First-principles data

Al6Sb4Te3 in R3 / HSE / computed Eg^dir 2.10 eV
Sc3Al17N17 in P3m1 / r²SCAN / G-modulus 109 GPa / Young's modulus 271 GPa
ZnC2 in P42/mnm / r²SCAN / G-modulus 33 GPa / Young's modulus 88 GPa
Pb3Bi2Te6 in C2/m, (1 1 0) facet / r²SCAN+rVV10 / specific surface energy 0.32 J m⁻²
MgPt6Al in Fm-3m / Meep, on r²SCAN / wire-grid PER at 193 nm 19.9 dB / optical transmission through the wire-grid polarizer (WGP) at 193 nm 27 %
Tl2AlGe4BO12 in I-4 / r²SCAN / G-modulus 25.1 GPa / Young's modulus 65 GPa
Au2SbAsTe2 in Cc / r²SCAN+rVV10 / G-modulus 24 GPa
YSc4O in Cmcm, (1 5 0) facet / r²SCAN+rVV10 / specific surface energy 1.39 J m⁻²
YTcRu in Ima2, spin-orbit: if heavy / r²SCAN with the coupling to phonons / electronic heat capacity coefficient calculated with r2SCAN, after any correction for spin-orbit interaction 11.16 mJ/(mol K²)
Sr2CaWO6 in P21/c / HSE / volume per atom 13.8 A^3/atom; vs experiment: volume 13.84 Å³/atom (293 K, diffraction)
SnSeS in P-3m1 / r²SCAN+rVV10 / mass density 5.15 g/cm3 / energy relative to the most stable decomposition products 11 meV atom⁻¹ / crystal binding energy relative to isolated atoms 3.55 eV atom⁻¹
Sc2NbMo2C4H in R3m, spin-orbit: if heavy / linear response in r²SCAN / EPC constant λ (r2SCAN, SOC-corrected where applicable) 0.76
NbBi in P4/nmm / r²SCAN / electrical resistivity at 300 K 47.4 μΩ·cm
Mn3Fe4Co8Zn in Pm-3m / r²SCAN / formation energy per atom -0.16 eV atom⁻¹
ZrTi4Sn3O16 in Pc / r²SCAN / formation energy per atom -2.81 eV atom⁻¹
CoPdCu2 in P-6m2 / r²SCAN / largest local moment 2.04 Bohr magnetons / magnetization 0.45 T / magnitude of the spin polarisation P at the Fermi energy 19 % / energy by which FM order is favored over the best competing order 11 meV per magnetic atom
TaW2Si6 in C222 / r²SCAN / volume per atom 13.7 A^3/atom
hexagonal Pd2Si / r²SCAN / rms Fermi velocity 7.44 10⁵ m/s
AgSi2P3 in Cmc2_1 / HSEsol / ε(0) 12.5
orthorhombic ZnGeN2, temperature: 300 / Boltzmann equation in the hybrid HSE06 / Tr(κph)/3 at 300 K at the HSE06 level 64.8 W m-1 K-1 / phonon thermal conductivity κph in the direction where it is lowest, from the Boltzmann equation with HSE06 at 300 K 62.67 W m-1 K-1 / anisotropy factor κ_lat(max)/κ_lat(min) at T = 300 K from the BTE with the HSE06 hybrid functional 1.09 / average phonon linewidth-to-frequency ratio at 300 K from the Boltzmann transport equation with HSE06 0.71 % / κC/(κP + κC) at 300 K (phonon BTE, HSE06) 0.34 %
Sn4S5 in I4/m / r²SCAN+rVV10 / ħω_p,a 3.16 eV / plasma frequency ωp along b 3.16 eV / c-axis plasma energy ħω_p 3.97 eV / ħω_p (largest principal component) 3.97 eV
Cu3Mg2SbO6 in R-3c, (11-20) facet / r²SCAN / valence band maximum below the vacuum level 4.97 eV
ordered Sn0.75Ge0.25S in R3 / r²SCANh / volume per atom 25.2 A^3/atom
CsSbTe4 in P21/c / r²SCAN+rVV10 / lattice thermal conductivity κa at 300 K from r2SCAN BTE calculations 0.26 W m-1 K-1 / lattice thermal conductivity along the b axis at 300 K (BTE, r2SCAN) 0.19 W m-1 K-1 / lattice thermal conductivity along the c axis at 300 K (BTE, r2SCAN) 0.23 W m-1 K-1 / thermal-conductivity-weighted median phonon mean free path at 300 K from r2SCAN BTE calculations 1.8 nm / lattice contribution to the thermal conductivity at 300 K (directional average, single isotope per element, r2SCAN + BTE) 0.23 W m-1 K-1 / proportion of heat-carrying phonon scattering due to four-phonon interactions in an r2SCAN BTE calculation at 300 K 19.9 %
SrY2Te4 in P2/m, (1 1 1) facet / r²SCAN+rVV10 / valence band maximum below the vacuum level 5.15 eV
Ho6RuO12 in R-3 / r²SCAN (remark: 4f moments left out; the magnetic order is undecided) / largest local moment 1.11 Bohr magnetons / magnetization 0.09 T / energy by which FM order is favored over the best competing order 1 meV per magnetic atom
BaInP in Pnma / r²SCAN / computed EP at the smallest direct gap 0.00 eV
ordered Nb3Sn0.25Ge0.75 in Fm-3, (1 1 0) facet / r²SCAN / specific surface energy 2.07 J m⁻²
K2NaLiSi4 in P2_1/c, temperature: 300 / Boltzmann equation in PET-MAD, on a structure that the potential relaxed and DFT didn't / MLIP-BTE fraction of phonon thermal conductivity arising from intermode tunneling at 300 K 35.00 % / MLIP-BTE ratio of four-phonon to total scattering for heat-conducting modes at T = 300 K 12.0 % / thermal-conductivity-weighted median phonon mean free path at 300 K from the BTE with a machine-learning interatomic potential 7.2 nm / a-axis lattice thermal conductivity at 300 K (BTE, machine-learned potential) 0.63 W m-1 K-1 / κL along b at 300 K (BTE, MLIP) 0.89 W m-1 K-1 / c-axis lattice thermal conductivity at 300 K from the Boltzmann transport equation with a machine-learned potential 0.52 W m-1 K-1
SrCdTaN3 in Cc / HSE / volume per atom 17.0 A^3/atom
TlSe in R-3m / HSE06 with spin-orbit coupling / HSE06+SOC band gap 0.14 eV / E_inv (HSE06, negative for inverted bands) -0.62 eV / HSE06 topological band gap 0.14 eV
NaCl-type CaSe / HSE06+D3 / formation energy per atom -2.34 eV atom⁻¹; vs experiment: formation enthalpy -88 kcal/mol (298 K)